First-principles data

formula; space group; method; remark; result; observed
Pd2TiIn; Fm-3m; revPBE+D3; -; volume 15.9 A^3/atom; -
monticellite (CaMgSiO4); -; SCAN; -; "effective isotropic shear modulus μ 60.8 GPa; polycrystalline Young's modulus E 154 GPa; effective isotropic Poisson ratio 0.271; stiffness matrix element C11 158 GPa; stiffness matrix element C12 80.3 GPa; stiffness matrix element C13 63.5 GPa"; shear modulus = 55.2 GPa (monticellite (olivine), single crystal, 298 K, isotropic average)
Eu9MgB20O41S2; P63/m; LDA; -; m_spin(Eu) 6.30 μ_B; -
CeTe3; Cmcm; rVV10; -; "longitudinal elastic wave velocity 3.14 km/s; S-wave velocity VS 1.71 km/s; Debye temperature (ΘD) 170 K"; -
Ag2GeS3; Cmc2_1; HSE06; -; calculated electronic band gap 1.70 eV; band gap = 1.98 eV (optical absorption edge)
YbCl2; Pbca; HSE06, corrected for spin-orbit coupling; -; calculated electronic band gap 2.77 eV; -
cubic Sc2O3; -; LDA; -; "effective isotropic shear modulus μ 87.6 GPa; polycrystalline Young's modulus E 228 GPa; effective isotropic Poisson ratio 0.303; stiffness matrix element C11 298 GPa; stiffness matrix element C12 141 GPa; stiffness matrix element C13 141 GPa"; shear modulus = 90.5 GPa (on a polycrystal), Young's modulus = 221 GPa, Poisson's ratio = 0.288 (polycrystal, 99.8% dense, ultrasonic pulse-echo)
Heusler Ni2TiSn; -; r2SCAN; -; cell parameter a 6.067 Å; a = 6.09 Å (L2_1)
brown phase BaNd2CuO5; -; PBEsol; -; static dielectric constant 22.8; static permittivity = 17.6 (ceramic, microwave frequency (GHz))
Re4Si7; Cm; LDA; -; volume 13.4 A^3/atom; -
L21 Rh2MnGe; -; PBE; -; formation energy per atom -0.42 eV per atom; -
α-CsCl; Pm-3m; PBE0; -; high-frequency dielectric constant ε∞ 2.63; electronic permittivity = 2.6 (table mostly at 300 K)
tetragonal Pt2Si; -; vdW-DF-cx; -; "cell parameter a 3.941 Å; unit-cell parameter c 5.954 Å"; a = 3.933, c = 5.91 Å
CaZn2; Imma; MS2; -; "effective isotropic shear modulus μ 28.1 GPa; polycrystalline Young's modulus E 71.2 GPa; effective isotropic Poisson ratio 0.267; stiffness matrix element C11 116 GPa; stiffness matrix element C12 15.5 GPa; stiffness matrix element C13 38.5 GPa"; -
Cs2Sb; Pnma; HSEsol; -; volume 46.9 A^3/atom; volume = 46.27 Å³/atom (diffraction)
Sm2Mn3Sb4S12; C2/m; B3LYP; 4f levels left out; calculated electronic band gap 2.55 eV; optical gap = 1.5 eV
siderite (FeCO3); R-3c; revPBE+D3, under hydrostatic pressure; D3 may have made this false; B0 109 GPa; bulk modulus = 117 GPa
α-GaAsO4; -; BEEF-vdW; -; calculated electronic band gap 3.28 eV; -
tetragonal KBH4; -; PET-MAD (a learned potential that was trained on r2SCAN), at its own relaxed structure and not DFT's; -; formation energy per atom -0.47 eV per atom; KBH4 (Fm-3m): formation enthalpy = -227.4 kJ/mol (298 K)
cubic GaMo4S8; -; r2SCAN+D4; -; net spin moment 0.08 μB/atom; -
chalcopyrite-type ZnSiP2; -; rVV10; -; "stiffness matrix element C33 132 GPa; stiffness matrix element C44 70.5 GPa; stiffness matrix element C66 67.9 GPa"; -
HoCoO3; Pnma; revPBE; -; volume 10.6 A^3/atom; volume = 10.27 Å³/atom (diffraction)
delta-NaAsSe2; -; revPBE+D3; it relaxed far from the starting structure; "cell parameter a 5.696 Å; b 23.457 Å; unit-cell parameter c 11.318 Å"; a = 5.83, b = 24.27, c = 11.82 Å (diffraction, on the paper's own axes)
rock-salt RbI; -; MS2; -; zone-center TO phonon frequency 72.1 cm^-1; zone-centre TO phonon = 75 cm⁻¹ (infrared reflectivity oscillator fit)
hexagonal La2O3; P-3m1; r2SCAN; -; atomisation energy per atom 6.96 eV per atom; cohesive energy = 7.052 eV per atom (heats of formation)
LaNi12B6; Cmc2_1; r2SCAN0; -; net spin moment 0.04 μB/atom; -
SiS2-type BeBr2; -; vdW-DF-cx; -; volume 27.0 A^3/atom; volume = 26.77 Å³/atom (diffraction)
CsYCdSe3; Cmcm; LDA; -; volume 29.1 A^3/atom; volume = 30.91 Å³/atom (153 K, diffraction)
CdCl2-type NiCl2; R-3m; PBE+D3; D3 may have made this false; m_spin(Ni) 1.47 μ_B; ordered moment = 2.11 μB (CdCl2 type, for Ni)
rock-salt YbS; Fm-3m; PBEsol; -; zone-center TO phonon frequency 241 cm^-1; zone-centre TO phonon = 199 cm⁻¹ (IR)
KClO4; Pnma; revPBE+D3; -; static dielectric constant 5.9; static permittivity = 5.9 (orthorhombic)
Ni2NbAl; Fm-3m; r2SCAN; -; cell parameter a 5.948 Å; a = 5.976 Å (experimental value quoted from da Rocha et al.)